First-principles data

Ia-3 In2O3(100) on Pnna GeAsSe(001) by r2SCAN+rVV10 -> interface separation energy 0.46 J m-2
CaCr2O4 (calcium chromite) [Cmcm] by r2SCAN -> Weiss constant θ -212 K [measured: CaCr2O4 (Pmmn): Curie-Weiss temperature = -564 K (from a Curie–Weiss fit, on a single crystal)]
Co1 Fe1 Ni1 Ti1 [Pmmm] by r2SCAN with spin–orbit coupling -> MCA constant 0.25 MJ/m³, magnetic anisotropy ΔE 0.037 meV per magnetic atom, magnetocrystalline anisotropy field μ₀H_A 0.91 T, hardness parameter κ 0.81, theoretical limit of the magnetic energy product (BH)_max 96 kJ/m³
Ba1 Ca1 Ga1 Ir1 [R3m] by r2SCAN+rVV10 -> EFG tensor eigenvalue V_zz for Ir 18.8 ×10²¹ V/m², Ir-site field-gradient asymmetry parameter 0.00, magnitude of the Ir quadrupole coupling constant 371 MHz, maximum iridium nuclear quadrupole resonance (NQR) frequency 185 MHz
LaMnO3 [C2/c] by r2SCAN+U -> La-site field-gradient asymmetry parameter 0.68, magnitude of the La quadrupole coupling constant 51.7 MHz, Mn-site field-gradient asymmetry parameter 0.99
Ba3 O9 Sb2 Zn1 [P63/mmc] by r2SCAN -> Frohlich coupling strength for holes 4.71, E_b (hole polaron) 247 meV
Mn1 Pd3 Pt4 [C2/m] by r2SCAN with spin–orbit coupling -> MCA constant 0.73 MJ/m³, magnetic anisotropy ΔE 0.54 meV per magnetic atom, spin-only magnetisation 0.11 T
V3Cr2Pd [P4/mmm] by r2SCAN with spin–orbit coupling -> local orbital moment on Cr for spin quantisation along the c axis -0.005 μB, orbital magnetic moment of chromium with spins along the a axis -0.005 μB, orbital magnetic moment of palladium with spins along the a axis -0.002 μB